First-principles data

Calculations on Ga6AlBAs8 [Pm] with LDA yield a calculated widest band gap in the vicinity of the Fermi level of 0.262 eV and a calculated highest occupied to lowest unoccupied eigenvalue gap of 0.262 eV. With HSEsol, we obtain for a sheet of AsP5 a calculated widest band gap in the vicinity of the Fermi level of 1.502 eV and a calculated highest occupied to lowest unoccupied eigenvalue gap of 1.502 eV. With DD-r2SCANH, we obtain for a substitutional selenium impurity at the vanadium site in zircon ScVO4 (1 in 6) (remark: doubtful: the run may have ended in a false, metastable or unconverged electronic or spin state) a calculated widest band gap in the vicinity of the Fermi level of 2.873 eV and a calculated highest occupied to lowest unoccupied eigenvalue gap of 0.000 eV. As measured, undoped ScVO4 (I41/amd) has an optical gap of 3.49 eV (77 K, lowest band of the luminescence excitation spectrum). With HSE06, we obtain for a neutral vacancy on the arsenic sublattice in Ga3P2As [P6_3mc] (36-atom cell) (remark: doubtful) a calculated widest band gap in the vicinity of the Fermi level of 0.609 eV and a total spin magnetic moment of the cell of 1 μ_B. Calculations on In5Al2P7 [P1] with r2SCAN+D3(BJ)-ATM yield a calculated widest band gap in the vicinity of the Fermi level of 1.736 eV and a calculated highest occupied to lowest unoccupied eigenvalue gap of 1.736 eV. Calculations on a sheet of IrSF with HSE12s yield a calculated widest band gap in the vicinity of the Fermi level of 3.183 eV and a calculated highest occupied to lowest unoccupied eigenvalue gap of 3.183 eV. With r2SCAN+D3(BJ), we obtain for Zn substituting for Cu in CuH6N2Br [C2/c] (1 in 4) a calculated widest band gap in the vicinity of the Fermi level of 1.919 eV and a calculated highest occupied to lowest unoccupied eigenvalue gap of 0.000 eV. With HSE06, we obtain for a substitutional antimony impurity at the selenium site in Rb2Cd2OSe2 [C2/m] (1 in 8) (remark: doubtful: the run may have ended in a false, metastable or unconverged electronic or spin state) a calculated widest band gap in the vicinity of the Fermi level of 1.568 eV, a calculated highest occupied to lowest unoccupied eigenvalue gap of 0.000 eV, a total spin magnetic moment of the cell of 0.000 μ_B and a max. atomic spin moment ms of 0.000 μ_B.